At the r²SCAN level, La2CoIrO6 [P2_1/c] shows a density of 8.34 g/cm³, an energy above competing phases of 27 meV/atom, a cohesive energy of 6.08 eV/atom and a states at Fermi level of 0.20 per eV per atom.
At the HSE level, Al5As3Se3 [Cm] shows a theoretical band gap of 2.2 eV.
According to r²SCANh, LiCu7Ge8O8N8 [Cm] has a formation energy of -0.7 eV per atom.
At the r²SCAN level, Sr17ScCu18P18 [P-3m1] shows a bulk modulus of 73 GPa.
According to r²SCAN, LiZn2Ga [Pmmn] has a magnetic moment of 0.0 μB per atom.
At the r²SCAN+rVV10 level, the (001) surface of ScSiTe3 [P21/m] shows a work function of 5.1 eV.
According to r²SCAN, CaCu2In [P6_3/mmc] has a magnetic moment of 0.0 μB per atom.
At the r²SCAN+rVV10 level, the (10-12) InAlO3 surface [P6_3/mmc] shows a surface energy of 1.7 J/m².
At the PBEsol ΔSCF, scaled to measurement level, Li4Sr3Si2N6 [C2/m] shows an estimated energy of Ce³⁺'s lowest 4f-5d absorption of 2.35 eV.
According to r²SCAN, HfTaC2 [P4/mmm] has a theoretical band gap of 0.0 eV.
At the r²SCAN level, BaIn [Cmcm] shows a shear modulus of 16 GPa and a Young's modulus of 40 GPa.
According to HSE, arsenopyrite-type iridium pernitride has a theoretical band gap of 1.2 eV.
At the r²SCAN level, NaCaYF6 [P3] shows a magnetic moment of 0.0 μB per atom.
At the r²SCAN level, the (001) TiVCu surface [P4/nmm] shows a surface energy of 2.1 J/m².
According to the study of a defect (r²SCAN+rVV10, along one configuration coordinate), a carbon dopant on a selenium site in monoclinic arsenic triselenide has a width of the defect's emission band at half its height, at 300 K of 0.32 eV and a defect's Huang-Rhys factor of 12.6.
At the r²SCAN level, the (110) NdPd2Si surface [Pnma] shows a surface energy of 1.3 J/m².
According to r²SCAN, ErNiSi3 [Cmmm] has a volume of 16 Å³ per atom. In experiments on it, the volume is 16.12 Å³/atom (295 K, diffraction).
At the LDA level, the (013) Sc3HfSi8 surface [Pmm2] shows a surface energy of 1.7 J/m².
According to r²SCAN+U, Sc2Ti2O7 [Fd-3m] has a theoretical least direct gap of 2.97 eV.
According to r²SCAN, MgTiN2 [Pnma] has a magnetic moment of 0.0 μB per atom.
According to r²SCAN+rVV10, AgMgInSe3 [I-42d] has a volume of 27 Å³ per atom.
According to r²SCAN, Al32SbN31 [P-43m] has a bulk modulus of 198 GPa.
At the r²SCAN+rVV10 level, the (010) Ag2HgSnSeS3 surface [Cm] (remark: perhaps lowered by a distortion) shows a surface energy of 0.5 J/m².
According to r²SCANh, PZT 50/50 [I4mm] has a formation energy of -2.6 eV per atom.
According to r²SCAN, AuPN2 [Fdd2] has a theoretical band gap of 1.3 eV.
At the r²SCAN level, YCoOs [Imma] shows a formation energy of -0.3 eV per atom.
According to r²SCAN, Cd2GeTe4 [I-4] has a shear modulus of 15 GPa and a Young's modulus of 38 GPa.
At the r²SCAN level, the (100) Mg3CdZn12Te16 surface [I-4m2] shows a surface energy of 0.3 J/m².
According to r²SCAN, Ti2CP [P6_3/mmc] has a density of 4.57 g/cm³, an energy above competing phases of 20 meV/atom, a cohesive energy of 6.22 eV/atom and a states at Fermi level of 0.61 per eV per atom.
According to r²SCAN, MnCo3Ga4 [P4/mmm] has a formation energy of -0.2 eV per atom.
At the r²SCAN level, the (105) ThCr2Si2-type LaIr2Si2 surface shows a work function of 3.5 eV.
According to G₀W₀@r²SCAN (with r²SCAN's spin-orbit coupling added), Sr12Al14O33 [P1] has a theoretical least direct gap by G0W0 with spin-orbit coupling of 5.04 eV and a theoretical excess of the least direct gap over the band gap by G0W0 with spin-orbit coupling of 0.00 eV.